Simulation summary

When L12 FePt3 [Pm-3m] (+1.6% uniaxial strain along [111]) is calculated with PBEsol+SOC (remark: not the ground state), the average DOS within approximately ±0.2 eV of the Fermi level is 1.146 states/eV per atom, the largest local magnetic moment (spin contribution) is 3.220 μB and the maximum absolute local orbital moment is 0.080 μB. Experiment gives unstrained FePt3 (Cu3Au type, Pm-3m) an ordered moment of 3.3 μB (for Fe, atomically ordered, neutron diffraction).

We ran DFT-PBEsol on MgSn3S4 [Pm-3m] and found that its compression modulus is 63 GPa.

When Mg2MnBr6 [R-3] is calculated with vdW-DF-C09, the magnetic moment is 0.56 μB/atom.

When Rb2GeClBr5 [I4mm] (on the lattice of Cs2GeClBr5) is calculated with DFT-PBEsol, the CBM effective mass is 0.39 mₑ.

When Ca3Au2Cd2Sb4 [P-3m1] is calculated with DFT-PBEsol, the volume per atom is 26.1 A^3/atom.

We ran DFT-r2SCAN on Co3Ir [Imm2] (+1.6% biaxial strain in the (001) plane) and found that its computed band-gap energy is 0.00 eV.

We ran DFT-r2SCAN on palmierite-type Nb2Ba3O8 and found that its volume per atom is 17.4 A^3/atom. When it is measured, the volume is 17.29 Å³/atom (diffraction).

When PdLaSi2 [Cmcm] (+2.25% biaxial strain in the (001) plane) is calculated with r2SCAN+SOC, the average DOS within approximately ±0.2 eV of the Fermi level is 0.396 states/eV per atom.

When ordered NaIn0.5Al0.5Se2 [I-4] is calculated with DFT-PBEsol, the volumetric mass density is 3.763 g cm⁻³, the mean NN distance is 2.539 Å, the unit-cell parameter a is 6.716 Å, the unit cell dimension c is 9.855 Å and the mean Al-site bond distance (CN = 4) is 2.390 Å.

When NbHfPb2O6 [P4/mmm] (P4/mmm order with 67% unlike pairs) is calculated with r2SCAN+SOC (remark: doubtful: it includes the strain energy of another functional's geometry), the energy difference ΔE with respect to the Fm-3m ordered configuration is 3.236 meV per atom.

We ran MACE-MPA-0 (machine-learned potential) on Bi2Np [Cmce] (remark: without LO-TO splitting) and found that its ω_max(Γ) is 103 cm⁻¹.

We ran DFT-PBEsol on PtRu7 [Fmm2] and found that its unit-cell parameter a is 5.399 Å, its b-axis lattice constant is 8.553 Å, its unit cell dimension c is 9.357 Å, its volumetric mass density is 13.88 g cm⁻³ and its mean NN distance is 2.633 Å.

We ran PET-OMAD-S (machine-learned potential) on ordered Pb2MgSe2.5Te0.5 [P-3m1] (+1.2% biaxial strain in the (11-20) plane) and found that its volume per atom is 26.9 A^3/atom.

When PuRh3 [Pm-3m] is calculated with HSE12s, the average vF is 2.838 10⁵ m/s.

When AmO2 [Fm-3m] (+2.25% biaxial strain in the (001) plane, other dimensions held) is calculated with DFT-HSE06 (remark: doubtful), the computed band-gap energy is 0.59 eV.

When RbReO3Cl [P21/m] is calculated with DFT-r2SCAN (remark: doubtful: the result may have an error that comes from the set-up or the analysis), the largest local magnetic moment (spin contribution) is 0.313 μB.

When CrInO2 [C2/m] (+1.5% biaxial strain in the (010) plane) is calculated with DFT-r2SCAN, the volume per atom is 12.9 A^3/atom.

When ordered CuBa0.5Sr0.25Ca0.25Bi [C2/m] is calculated with AM05 (remark: doubtful: it includes the strain energy of another functional's geometry), the heat of formation is -0.49 eV atom⁻¹.

When Cu2Pt9Cr [P4/mmm] is calculated with MACE-MPA-0 (machine-learned potential), the heat of formation is -0.16 eV atom⁻¹.

We ran DFT-PBEsol on Sn2Ge13Si [P3m1] (+5.4% shear strain between [0001] and [11-20]) and found that its computed band-gap energy is 0.00 eV.

We ran HSE12 on VAuF6 [R-3] (on the lattice of AgVF6) (remark: doubtful: it relaxed to a cell whose proportions differ from the given one's by over 8%) and found that its computed Eg^dir is 2.533 eV.

When rock-salt ScSe (-3% biaxial strain in the (111) plane) is calculated with WC, the average DOS within approximately ±0.2 eV of the Fermi level is 0.563 states/eV per atom, the average vF is 6.587 10⁵ m/s, the energy difference ΔE with respect to the unstrained lattice is 12.04 meV per atom and the avg. in-plane stress (+ = tension) is -3.205 GPa.

We ran PET-OMat-S (machine-learned potential) on ordered HgSe0.125S0.375Te0.5 [C2] and found that its volume per atom is 32.1 A^3/atom.

We ran MACE-MPA-0 (machine-learned potential) on GaCoNi2O6 [R3] (+3% biaxial strain in the (0001) plane) and found that its volume per atom is 9.9 A^3/atom.

When Ge8SiC7 [P3m1] (+1.6% biaxial strain in the (0001) plane) is calculated with rev-vdW-DF2, the computed band-gap energy is 0.00 eV.

We ran DFT-PBEsol on CoIrOs4Si2 [P-4m2] and found that its volume per atom is 13.1 A^3/atom.

We ran TPSS on normal spinel SnMg2O4 [Fd-3m] and found that its computed Eg^dir is 1.991 eV.

We ran r2SCAN+D3(BJ) on PtTe2 [P6_3mc] and found that its volume per atom is 26.2 A^3/atom. When PtTe2 (P-3m1) is measured, the volume is 24.43 Å³/atom (diffraction).

We ran r2SCAN+rVV10 on ordered IrI2.5Br0.5 [Cm] and found that its computed band-gap energy is 1.42 eV.

We ran DFT-r2SCAN on GaIn2Zn2Ge [P1] (+1.6% biaxial strain in the (001) plane) and found that its volume per atom is 20.3 A^3/atom.

We ran DFT-r2SCAN on PdNiCo10Mn8 [I4/mmm] (-2.4% biaxial strain in the (001) plane) and found that its average DOS within approximately ±0.4 eV of the Fermi level is 0.839 states/eV per atom, its spin polarization around the Fermi energy is 31.43 % and its largest local magnetic moment (spin contribution) is 2.982 μB.

We ran TM on Au7Cu [Fmmm] and found that its volume per atom is 16.5 A^3/atom.